BeTe in P42/mnm, +2% uniaxial strain along [110], other dimensions held
functional: PBEsol
min. optical phonon freq. at Γ (imag. as negative): 27.44 cm-1
mean high-frequency relative permittivity: 7.103
direction-averaged n(0): 2.665
experimental value: unstrained BeTe (F-43m): electronic permittivity = 6.9, refractive index = 2.65 (at 589 nm)